Simulation summary

AuBiAsBr (space group R3m) (+1.6% uniaxial strain along [1-100]) was studied in DFT-LDA, where its mean density of states in a window of roughly ±0.2 eV centred on E_F equals 0.117 states/eV per atom.
Ga2AsP (space group Cm, no. 8) (+2% uniaxial deformation along [001]) was studied in revPBE+D3, where its computed E_g^dir equals 1.099 eV. As measured, GaP0.5As0.5 (alloy, F-43m) has a smallest direct gap of 2.04 eV (polycrystal, 1e+17 carriers per cm³, 300 K, electroreflectance).
MgZnO2 (space group P-4m2, no. 115) was studied in PET-MAD-S 1.6+D3(BJ) (machine-learned potential), where its frequency of the lowest Γ-point optical mode (negative values denote imaginary frequencies) equals 188.6 1/cm.
Within optB88-vdW, C40 TaGe2 (+3% uniaxial deformation along [0001]) (remark: doubtful) is found to have a strain energy per atom of 14.90 meV per atom.
TiNbO4 (space group I-4m2, no. 119) (+1.5% uniaxial deformation along [001]) was studied in GGA-PBEsol, where its mean density of states in a window of roughly ±0.2 eV centred on E_F equals 0.586 states/eV per atom, its spin polarization near the Fermi level equals 65.28 %, its largest on-site spin moment equals 0.429 μ_B, its strain energy per atom equals 0.463 meV per atom and its applied uniaxial stress (σ > 0 for tension) equals 1.127 GPa.
Within GGA-PBE, tetragonal SrC2 (space group I4/mmm) (+2% uniaxial strain along [001]) is found to have an atomic volume of 19.5 Å^3/atom. In the lab, unstrained SrC2 (I4/mmm) shows a volume of 19.09 Å³/atom (diffraction).
Within GGA-PBE, Ag6TeSe5 (space group P3m1, no. 156) (under biaxial strain of -4.5% in the (0001) plane) is found to have an out-of-plane strain normal to (0001) of 3.568 %.
Within r2SCAN meta-GGA, a sheet of CoC2N2S2 is found to have a largest on-site spin moment of 2.544 μ_B.
Within AM05, Pt2TlS3 (space group P-3m1) is found to have an atomic volume of 21.7 Å^3/atom.
Within SevenNet-l3i5 (machine-learned potential), CoAl3 (space group Pm-3m) is found to have a longitudinal acoustic velocity (polycrystalline average) of 6.649 km/s, a speed of sound (shear waves, polycrystal) of 3.274 km/s and a θ_D from the mean sound velocity of 459.0 K.
Within DFT-LDA, antifluorite Li2Te (space group Fm-3m) is found to have a m_h* (harmonic average over directions) of 0.458 m0.
CdZnGe2O6 (space group R3) was studied in HSE06@PBE, where its computed E_g equals 3.62 eV.
YLuSi2O7 (space group C2, no. 5) (under biaxial strain of -1.5% in the (001) plane) was studied in PBE0@PBE, where its computed E_g equals 7.56 eV.
Within GGA-PBEsol, Y3Ag2AuMg3 (space group Amm2, no. 38) is found to have a mean density of states in a window of roughly ±0.2 eV centred on E_F of 0.963 states/eV per atom.
Within GGA-PBE, MgCd3Se4 (space group Amm2) (remark: doubtful) is found to have a mean clamped-ion dielectric constant of 6.866 and a directionally averaged long-wavelength refractive index of 2.620.
Within MACE-MPA-0 (machine-learned potential), InGaN2 (space group P3m1) (-1.2% biaxial strain in the (0001) plane) is found to have a strain energy per atom of 3.047 meV per atom and a mean biaxial stress (tension positive) of -2.981 GPa.